First-principles data

AuBaSi (P6_3/mmc)
functional: PET-OMat-S (machine-learned potential)
formation energy: -0.59 eV/atom

SnGe5 (Imm2)
functional: SevenNet-0 (machine-learned potential)
lowest optical phonon at the zone centre (negative if imaginary): 50.53 cm⁻¹

AlAgRu4Mo2 (R-3m), fixed Mo2Ru4CuAl cell
functional: DFT-r2SCAN
resistivity from phonons at 300 K (in the basal plane): 55.62 μΩ cm
resistivity from phonons at 300 K (along c): 37.60 μΩ cm
electron-phonon coupling constant λ: 0.249
electrons' mean free path at 300 K: 10.67 nm

SrBa3N4Br2 (P1)
functional: DFT-HSE06
density of states within about 0.2 eV of the Fermi level: 0.140 states/eV per atom

AgYAs (P-6m2)
functional: DFT-r2SCAN
volume: 21.5 Å³/atom

Mg4ZnO5 (Immm)
functional: DFT-PBEsol
remark: without LO-TO splitting
highest zone-center phonon: 609 cm-1

Cu3Au-type Ni3Pt
functional: DFT-r2SCAN
density of states within about 0.4 eV of the Fermi level: 1.139 states/eV per atom
spin polarisation near the Fermi level: -72.28 %
largest spin moment on one atom: 0.880 μB

Al2S2IBr (P1)
functional: HSE06+D3
volume: 30.0 Å³/atom

Si4GeSn3 (R3m)
functional: r2SCAN+SOC
density of states within about 0.2 eV of the Fermi level: 0.166 states/eV per atom

HgZnS2 (Pmn2_1), biaxially strained by +0.75% in the (001) plane
functional: DFT-HSE06
theoretical band gap: 1.51 eV

AlIn4N5 (Imm2), -1.2% axial strain in the [010] direction
functional: DFT-r2SCAN
longest distance from Al to its first shell of neighbours: 1.980 Å
mean transverse strain: 0.383 %

V2ZnO6 (C2), biaxially strained by -1.5% in the (100) plane
functional: DFT-HSE06
theoretical smallest direct gap: 4.066 eV
measured: unstrained V2ZnO6 (C2/m): smallest direct gap = 2.6 eV (powder, diffuse reflectance)

Ni6BSn2 (Fm-3m)
functional: DFT-r2SCAN
volume: 12.0 Å³/atom

AlIn5P6 (Pmm2)
functional: DFT-PBEsol
remark: doubtful
mean electronic relative permittivity: 10.67
mean lattice thermal conductivity at 300 K: 27.43 W/(m K)
mean lattice thermal conductivity at 300 K with a single isotope of each element: 27.54 W/(m K)
long-wavelength refractive index (mean over directions): 3.266

RhVTaTi (F-43m)
functional: DFT-HSE06
density of states within about 0.2 eV of the Fermi level: 0.937 states/eV per atom
mean Fermi velocity: 3.013 10⁵ m/s

In2AuNi (P-3m1)
functional: DFT-HSE06
density of states within about 0.4 eV of the Fermi level: 0.355 states/eV per atom

Cu4PdCa (F-43m)
functional: HISS
density of states within about 0.2 eV of the Fermi level: 0.220 states/eV per atom
shear modulus (Hill average): 39.05 GPa
Young's modulus (Hill average): 102.8 GPa
elastic constant C11: 140.5 GPa
elastic constant C12: 69.11 GPa
elastic constant C44: 41.46 GPa

WN (Pm-3m), biaxially strained by -1% in the (001) plane
functional: DFT-HSE06
density of states within about 0.2 eV of the Fermi level: 0.201 states/eV per atom
energy relative to the unstrained cell: 7.288 meV/atom
mean in-plane stress, positive in tension: -10.44 GPa

α-B (R-3m), at 2.5 GPa
functional: DFT-r2SCAN
volume: 7.1 Å³/atom
measured: B (R-3m) at ambient pressure: volume = 7.32 Å³/atom (diffraction)

monoclinic wolframite-type WCuO4 (P2/c), biaxially strained by +2% in the (010) plane
functional: DFT-HSE06
remark: not the ground state
largest spin moment on one atom: 0.788 μB
energy relative to the unstrained cell: 5.367 meV/atom
measured: unstrained WCuO4 (P-1): ordered moment = 0.67 μB (for Cu)

In4NPAs2 (R3m), +1% axial strain in the [1-100] direction
functional: DFT-r2SCAN
lattice constant a: 4.116 Å
lattice constant c: 40.31 Å
density: 5.551 g/cm³
mean distance to the nearest neighbour: 2.441 Å
shortest distance from P to its first shell of neighbours: 2.526 Å
longest distance from P to its first shell of neighbours: 2.562 Å

CdTe (P4_2/mnm)
functional: Stillinger-Weber (force field)
volume: 36.8 Å³/atom
measured: CdTe (F-43m): volume = 34.01 Å³/atom (diffraction)

Li7Ni (Fm-3m)
functional: DFT-PBEsol
density of states within about 0.2 eV of the Fermi level: 0.436 states/eV per atom
shear modulus (Hill average): 8.94 GPa
Young's modulus (Hill average): 23.65 GPa
elastic constant C11: 27.39 GPa
elastic constant C12: 19.72 GPa
elastic constant C44: 15.57 GPa

Ga2PSb (Cm)
functional: r2SCAN+D3(BJ)
formation energy: -0.31 eV/atom